First-principles data

| compound | symmetry | system | method | computed band gap [eV] | observed |
|---|---|---|---|---|---|
| Rb2NaRhI5Br | Cm | - | DFT-LDA | 1.11 | - |
| FeAsTe | P2₁/c, monoclinic | -3% strain along [010], no Poisson relaxation | HSE06 hybrid DFT | 1.66 | - |
| Pb₃SnS₄ | C2/m, monoclinic | - | HSE03 | 0.40 | - |
| YInSe₂ | R-3m, rhombohedral | - | DFT-LDA | 0.40 | - |
| Ca2OTe | I-42d | - | HSE06 hybrid DFT | 3.15 | - |
| Cu₂GaAlO₄ | P-3m1, trigonal | - | HSEsol | 2.84 | CuAl0.5Ga0.5O2 (alloy, R-3m): band gap 2.84 eV (optical absorption) |
| Ag₂HgO₄ | I4₁/a, tetragonal | - | DFT-LDA | 0.67 | - |
| Sc₂YAl₂N₅ | R-3m, rhombohedral | - | DFT-LDA | 0.30 | - |
| ZrSi2C3 | Imm2 | -3.6% biaxial strain in the (100) plane, other dimensions held | B3LYP | 1.47 | - |
| Zr₂Bi | I4/mmm, tetragonal | - | HSE06 hybrid DFT | 0.00 | - |
| InGa5BP7 | R3m | - | r2SCAN meta-GGA | 0.20 | - |
| NbS2 | R-3m | - | HSE06 hybrid DFT | 0.00 | NbS2 (P63/mmc): band gap 0 eV (a metal, no gap) |